Calculated properties

Q: What does r2SCAN meta-GGA give for AcH2 in Fm-3m?
A: The volume is 17.3 Å³/atom.

Task: estimate the r2SCAN meta-GGA result for Lu5Ni2Sn in I4/mcm (no spin).
Answer: volume 22.6 Å³/atom

Task: estimate the HSE06 hybrid DFT result for Ruddlesden–Popper Sr3Sn2O7 in Cmc21.
Answer: volume 14.2 Å³/atom
In experiments on Sr3Sn2O7 (Cmcm), the volume is 14.12 Å³/atom (diffraction).

Task: estimate the r2SCAN meta-GGA result for CaCu5-type YNi5.
Answer: volume 13.2 Å³/atom
In the lab, YNi5 (P6/mmm) shows a volume of 13.58 Å³/atom (diffraction).

Task: estimate the r2SCAN meta-GGA result for HfGa4C4 in P-3m1.
Answer: volume 12.3 Å³/atom

Q: What does r2SCAN meta-GGA give for ordered BeTe0.6Se0.4 in I-4m2?
A: The volume is 20.4 Å³/atom.

Q: What does r2SCAN meta-GGA give for Ru3Ir in P63/mmc?
A: The volume is 13.7 Å³/atom.

Task: estimate the r2SCAN meta-GGA result for Sc12Ni6Si in Im-3.
Answer: volume 18.8 Å³/atom

Task: estimate the PBE0 result for K3ScSi2O7 in P63/mmc.
Answer: volume 14.4 Å³/atom
In experiments on it, the volume is 14.28 Å³/atom (diffraction).

Task: estimate the r2SCAN+U result for BaMnO2I in Cmcm.
Answer: volume 24.2 Å³/atom

Task: estimate the r2SCAN+D4 result for Ga2AlTe3 in C2/m.
Answer: volume 31.2 Å³/atom

Task: estimate the r2SCAN meta-GGA result for BaMg3Zn2 in P6/mmm.
Answer: volume 25.0 Å³/atom

Q: What does r2SCAN+rVV10 give for Hg2SnSiAs4 in I-4?
A: The volume is 25.9 Å³/atom.

Q: What does r2SCAN meta-GGA give for Hf3SnN in Cmcm?
A: The volume is 17.6 Å³/atom.

Task: estimate the r2SCAN meta-GGA result for Ag4Mn3O8 in R32.
Answer: volume 11.7 Å³/atom

Q: What does r2SCAN meta-GGA give for Sr3Ni4Zn4 in Immm?
A: The volume is 18.9 Å³/atom.